First-principles data

ordered Mg0.25Hg0.75S in P-43m, no. 215
functional: DFT (LDA)
hole mass (harmonic mean over directions): 0.185 m_e
shear modulus (Hill average): 14.80 GPa
Young's modulus (Hill average): 41.24 GPa
elastic constant C11: 75.14 GPa
elastic constant C12: 59.49 GPa

ordered Cs1.5Li1.5Bi in R-3m, no. 166
functional: MACE-MPA-0 (machine-learned potential)
bulk modulus: 11 GPa

MoPd4 in I4/m, +3% biaxial strain in the (001) plane, other dimensions held
functional: DFT-PBEsol
lowest optical phonon at the zone centre (negative if imaginary): 128.8 cm⁻¹

Ag4TeS7 in P1
functional: PET-OMat-S (machine-learned potential)
formation energy: 0.00 eV per atom

MnGe4 in Im-3m, no. 229
functional: TPSS
remark: doubtful: it includes the strain energy of another functional's geometry
formation energy: 0.15 eV per atom

RbScO2 in P63/mmc, no. 194, uniaxial [1-100] strain of -2%
functional: DFT-PBEsol
static dielectric constant: 17.5

CaBiSbF8 in Cm, no. 8
functional: LAK
remark: doubtful: it includes the strain energy of another functional's geometry
formation energy: -3.12 eV per atom

barium zinc oxide in P3121, no. 152, uniaxial [1-100] strain of -1%
functional: rigid-ion Morse (force field)
lowest optical phonon at the zone centre (negative if imaginary): 87.68 cm⁻¹

In4AsSb3 in Pmm2, -1% biaxial strain in the (001) plane
functional: DFT (r2SCAN)
energy relative to the unstrained cell: 1.402 meV/atom
mean in-plane stress, positive in tension: -0.676 GPa

Ba2ZnO2Br2 in C2/m, no. 12
functional: optB86b-vdW
theoretical band gap: 3.76 eV

ordered In0.5Ga0.5S0.5Se0.5 in R3m, no. 160, -3% (0001) biaxial strain
functional: PET-OMat-S+D3(BJ) (machine-learned potential)
energy relative to the unstrained cell: 15.13 meV/atom
mean in-plane stress, positive in tension: -3.383 GPa

manganese disulphide in R-3m, no. 166, +2.4% (0001) biaxial strain
functional: hybrid DFT (HSE06)
theoretical band gap: 0.37 eV
experimental value: unstrained MnS2 (Pa-3): band gap 2.0 eV (approximate value quoted from Zhou et al.)